First-principles data

Q: What does r²SCAN+rVV10 give for TaSbO5 [Cc]?
A: The bulk modulus B is 149 GPa.

Task: estimate the DFT (r2SCAN) result for AuCu3-type TmPt<sub>3</sub>.
Answer: theoretical density 18.77 g/cm³, energy above the lowest-energy combination of other phases -144 meV per atom and N(E<sub>F</sub>) 0.72 per eV per atom

Task: estimate the DFT (r2SCAN) result for Ba<sub>2</sub>ZnO<sub>2</sub>F<sub>2</sub> [Cmce, #64].
Answer: heat of formation -3.02 eV atom⁻¹

Q: What does DFT (r2SCAN) give for Ti<sub>8</sub>Fe<sub>8</sub>Co<sub>15</sub> [F-43m, #216]?
A: The heat of formation is -0.26 eV atom⁻¹.

Task: estimate the DFT (r2SCAN) result for IrPd<sub>12</sub>Au<sub>3</sub>Sb<sub>16</sub> [P-3m1, #164].
Answer: heat of formation -0.33 eV atom⁻¹

Task: estimate the r²SCAN+rVV10 result for Cd<sub>2</sub>Sb<sub>3</sub>I [C2/c, #15].
Answer: hydrogenic donor ionization energy E<sub>D</sub> 15.3 meV, orbit radius of a donor electron in the hydrogenic model 29.0 Å and effective static dielectric constant seen by a point charge 16.1

Q: What does r²SCAN+rVV10 give for the (021) facet of Ba<sub>2</sub>BiInSeS<sub>4</sub> [Cmc2<sub>1</sub>, #36] (remark: perhaps lowered by a distortion)?
A: The γ<sub>surf</sub> is 0.66 J m⁻².

Q: What does DFT (r2SCAN) give for Y<sub>5</sub>ZrN<sub>6</sub> [P6<sub>3</sub>/mmc, #194]?
A: The shear elastic modulus is 126 GPa and the Young's modulus is 307 GPa.

Task: estimate the r²SCAN+U result for CaCuO<sub>2</sub> [P4/mmm, #123].
Answer: shear elastic modulus 74 GPa and Young's modulus 189 GPa

Task: estimate the r²SCAN+rVV10 result for ZnCN2 [I-42d].
Answer: mean atomic volume 12.8 Å^3/atom
As measured, it has a volume of 13.16 Å³/atom (293 K, diffraction).

Task: estimate the hybrid DFT (HSE06) result for CaGa<sub>2</sub>Se<sub>4</sub> [C2/m, #12].
Answer: calculated E<sub>g</sub>^dir 2.14 eV

Task: estimate the DFT (r2SCAN) result for Cs4La3YSe8 [R-3m].
Answer: heat of formation -2.07 eV atom⁻¹

Q: What does r²SCAN+rVV10 give for the (101) facet of double perovskite Ca<sub>3</sub>TeO<sub>6</sub> (remark: about 1.8 eV more on a face of like energy)?
A: The ionisation energy I at the semilocal level is 4.93 eV and the χ (semilocal DFT) is 0.49 eV.

Q: What does r²SCAN+rVV10 give for LiTlBr<sub>4</sub> [P2<sub>1</sub>/c, #14]?
A: The shear elastic modulus is 8 GPa and the Young's modulus is 20 GPa.

Q: What does r²SCAN+rVV10 give for Sr<sub>5</sub>Ta<sub>6</sub>O<sub>20</sub> [P-1, #2]?
A: The theoretical density is 7.18 g/cm³, the energy above the lowest-energy combination of other phases is 14 meV per atom and the energy of cohesion is 7.12 eV atom⁻¹.

Task: estimate the DFT (r2SCAN) result for SrLaScSiO<sub>6</sub> [R3, #146].
Answer: theoretical density 5.73 g/cm³, energy above the lowest-energy combination of other phases 82 meV per atom and energy of cohesion 6.64 eV atom⁻¹